r²SCAN gives Nb3C2H (Immm) a bulk elastic modulus of 255 GPa.
Boltzmann equation in r²SCAN+U gives the magnesium vanadium oxide Mg3VO4 (Pm-3m) (temperature: 300, grain: 20) (remark: without scattering by spins) a directionally averaged κ_L at room temperature (BTE, r2SCAN+U) of 44.81 W/(m K), a lattice thermal conductivity along the least conductive direction at room temperature (BTE, r2SCAN+U) of 44.81 W/(m K), a ratio of maximum to minimum directional lattice thermal conductivity at room temperature from the Boltzmann transport equation with r2SCAN+U of 1.00 and a κ_l,avg at room temperature and grain size d = 20 nm from r²SCAN+U of 12.8 W/(m K).
r²SCAN+rVV10 gives cuprous selenide (P21/c) a bulk elastic modulus of 49 GPa.
r²SCAN, of the electrons alone, at long wavelengths gives lithium calcium phosphate (P31c) an optical anisotropy Δn of 0.005 and a refractive index of 1.633.
r²SCAN+rVV10 predicts that the barium strontium tin sulfide BaSr2SnS4 (Cm) has a net magnetization of 0.00 μ_B/atom.
ensemble Monte Carlo (on r²SCAN's valleys corrected by HSE06) gives ordered Mg0.5Cd0.5Te (R3m) (bands: hse06, direction: fastest, kelvin: 300, field: 100, length: 50) an electron peak velocity v_peak of 1.57 10⁷ cm/s, a field strength at which the electron drift velocity rises to 90% of its maximum of 21 kV/cm, a field E_p at the maximum of the electron velocity-field characteristic of 28 kV/cm, an electron drift velocity reduction from E_peak to 2E_peak of 30 %, a drift velocity of electrons in an electric field of 100 kV/cm of 0.82 10⁷ cm/s and an average carrier energy for electrons under a 100 kV/cm applied field of 0.914 eV.
phonons alone in r²SCAN, at 300 K predicts that Dy2PbN (P63/mmc) has an electron mean free path at room temperature of 9.0 nm.
r²SCAN+rVV10 gives Mg3H4O (Cmcm) an average volume per atom of 11.0 Å³/atom.
r²SCAN+U predicts that cesium neptunate (I4/mmm) (temperature: 300) has a four-phonon scattering fraction for heat-carrying modes at room temperature from the Boltzmann transport equation with r2SCAN+U of 10.0 % and a mean free path at which the normalized cumulative κ_ph reaches 0.5 at room temperature in r²SCAN+U BTE calculations of 14.0 nm.
r²SCAN predicts that Pb2ZrGeO6 (R3m) has an elastic shear modulus of 64 GPa and an E of 169 GPa.
r²SCAN+U gives the zinc iron oxide ZnFeO2 (Fdd2) a net magnetization of 0.00 μ_B/atom.
GGA-PBEsol gives the (11-20) facet of Sr-Pt-Ag compound SrPtAg4 (P-6m2) a workfunction of 3.82 eV.
perturbation theory (r²SCAN) predicts that the lithium yttrium tin telluride LiYSnTe3 (Imm2) (temperature: 600, bands: hse06, carriers: holes, doping: 19) has an electronic contribution to the dielectric constant as entered in AMSET of 12.7.
DD-r²SCANH with spin-orbit coupling predicts that rubidium niobate (R3m) has a DD-r2SCANH minimum direct gap minus fundamental gap of 0.80 eV.
GGA-PBEsol predicts that the uranium chromium carbide U2Cr2C3 (C2/m) has a net magnetization of 0.00 μ_B/atom.
Experimentally, MnPd (P4/mmm) has a volume of 14.84 Å³/atom (diffraction). r²SCAN gives L10 MnPd an average volume per atom of 14.7 Å³/atom.
r²SCAN+rVV10 predicts that CuSi2BS6 (I-42d) has an elastic shear modulus of 43 GPa and an E of 105 GPa.
r²SCAN predicts that the calcium iridium phosphide CaIrP (P213) has a formation enthalpy of -1.13 eV per atom.
Experimentally, NiP3 (Im-3) has a density of 4.16 g/cm³ (pycnometry). r²SCAN predicts that nickel triphosphide (Im-3) has a density of 4.25 g cm⁻³, a formation energy with respect to competing phases of -6 meV/atom, an E_coh per atom of 4.04 eV per atom and a total DOS at the Fermi energy of 0.48 per eV per atom.
HSE predicts that Zn4GeAs2S3 (I-4m2) has a calculated direct gap E_g^dir of 1.28 eV and a calculated band gap including spin-orbit coupling of 1.20 eV.
Boltzmann transport with scattering in proportion to the density of states (r²SCAN's bands fitted to HSE06's, with spin-orbit coupling) gives the cesium thallium bromide CsTlBr3 (Fm-3m) a Seebeck coefficient S at 600 K and zero doping for a scattering rate proportional to the density of states of -498 μV/K, an n-type Seebeck coefficient S (n = 10²¹ cm⁻³, T = 600 K, τ⁻¹ ∝ DOS) of 7 μV/K and a Seebeck coefficient at 600 K and a hole concentration of 10²¹ cm⁻³ with a scattering rate proportional to the density of states of 65 μV/K.
r²SCAN+rVV10 gives Pr2O2S (I4/mmm) a bulk elastic modulus of 84 GPa.
r²SCAN gives the strontium nickel hydride SrNiH3 (P63/mmc) a reflectivity difference ΔR between polarisations at λ = 633 nm of 6 points, a mean imaginary relative permittivity ε″ due to interband transitions in the 800–2500 nm range of 11.8, an average C_abs/V of a small sphere in water (λ = 700–1350 nm) of 25.4 μm² per μm³ and an average C_abs/V of a small sphere in water (λ = 400–700 nm) of 17.4 μm² per μm³.
In the lab, Al0.75Ga0.25N (alloy, wurtzite, P63mc) shows a band gap of 5.25 eV (film, 300 K, deep-UV photoluminescence). HSE gives GaAl3N4 (Pmn21) a calculated band gap E_g of 4.97 eV.
r²SCAN+U predicts that Cs4AgNi2AuO8 (Cm) has a bulk elastic modulus of 32 GPa.
r²SCAN gives KLuMg6Se4S4 (P-3m1) (temperature: 300) a lattice thermal conductivity along the most conductive direction at room temperature (BTE, r2SCAN) of 10.56 W/(m K), a κ_L (avg., isotopically pure, 300 K, r2SCAN-BTE) of 8.04 W/(m K), a proportion of heat-carrying phonon scattering due to four-phonon interactions in an r2SCAN BTE calculation at room temperature of 12.0 %, a κ-weighted median phonon MFP (r2SCAN, BTE, 300 K) of 31.7 nm, a BTE-calculated LTC along the a axis at room temperature using r2SCAN of 10.56 W/(m K) and a component of the lattice thermal conductivity tensor along b at room temperature (DFT-r2SCAN, BTE) of 10.56 W/(m K).
r²SCAN+U predicts that the lanthanum molybdenum oxide LaMoO4 (C2/c) has a density of 6.01 g cm⁻³ and a formation energy with respect to competing phases of 10 meV/atom.
G0W0 from r²SCAN, with spin-orbit coupling where it matters, averaged at 300 K, over all directions gives yttrium zirconate (Fd-3m) (start: r²SCAN, carriers: holes) a ⟨m_h*⟩ (G₀W₀) of 1.77 m0.
r²SCAN gives the (321) facet of lanthanum iridium oxide La4Ir6O19 (I23) (remark: may be polar) a surface energy σ of 1.43 J m-2.
DD-RSH-CAM with spin-orbit coupling gives cadmium germanium nitride (I-42d) a calculated DD-RSH-CAM minimum direct gap minus fundamental gap of 0.00 eV.
r²SCAN predicts that the titanium manganese silicide TiMn20Si7 (R-3) has a maximum magnetic moment on an individual atom of 3.09 Bohr magnetons, a magnetization of 0.15 T and an absolute value of the spin polarization at E_F of 100 %.
r²SCAN+U gives Ca3Mo2O7 (Cc) a net magnetization of 0.00 μ_B/atom.